Simulation summary

Calculations on CoNiAu2Cu2In2 [Pmmm] (2 + 2 superlattice) with HSE06 (remark: not the ground state) yield a net spin moment of 0.25 μB/atom.

With SOGGA, we obtain for BaLa₂O₂ [I4/mmm, tetragonal] a DOS within ~0.4 eV of E_F of 1.012 states/eV per atom.

With MS2, we obtain for CdTe [P63/mmc] an atomic volume of 27.3 Å^3/atom. Experiment gives CdTe (F-43m) a volume of 34.01 Å³/atom (diffraction).

With r2SCAN, we obtain for Na2SrSeS [P3m1] (3 + 3 superlattice) an atomic volume of 26.1 Å^3/atom.

With rev-vdW-DF2, we obtain for BCLaRh [P4/nmm, tetragonal] a DOS within ~0.4 eV of E_F of 0.645 states/eV per atom.

Calculations on NbSeSH [R3m] (1 + 1 superlattice) with r2SCAN+D3(BJ) yield a conduction-band effective mass of 0.69 m_0.

With r2SCAN, we obtain for CaNi₃Ru₂ [P6/mmm, hexagonal] a net spin moment of 0.85 μB/atom.

With HSE06, we obtain for Hf2Zr2FeCoNi2 [Amm2] (1 + 1 superlattice) (remark: doubtful: it includes the strain energy of another functional's geometry) a formation enthalpy of -0.12 eV per atom.

Calculations on Pt₂S₂SeTe [P3m1, trigonal] (1 + 1 superlattice) with RPA@r2SCAN yield a formation enthalpy of -0.39 eV per atom.

Calculations on Mo₃Nb₂Ta₄W₃ [R-3m, rhombohedral] (1 + 1 superlattice) with PBEsol yield a stiffness matrix element C33 of 348.5 GPa, a stiffness matrix element C44 of 75.83 GPa, a Poisson's ratio (Hill) of 0.346, a longitudinal sound velocity v_l (polycrystalline) of 5.005 km/s, a v_t (polycrystal) of 2.428 km/s and a Debye characteristic temperature from elastic data of 314.9 K.

With SevenNet-0 (machine-learned potential), we obtain for NiSnSr [C2/m, monoclinic] a Debye characteristic temperature from elastic data of 193.9 K.

With r2SCAN, we obtain for BiCo₂In₂Ni₂Sb [Pm, monoclinic] (2 + 2 superlattice) a formation enthalpy of 0.06 eV per atom.